α-NaOH (Cmcm), -1% uniaxial strain along [100]; PET-OMAD-S (machine-learned potential) (remark: doubtful: it relaxed to a cell whose proportions differ from the given one's by over 8%); atomic volume 10.2 Å3/atom [experiment: unstrained NaOH (P21/m): volume = 10.98 Å³/atom (diffraction)]
Li4CoTl (Fmmm); GGA-PBE; atomic volume 17.0 Å3/atom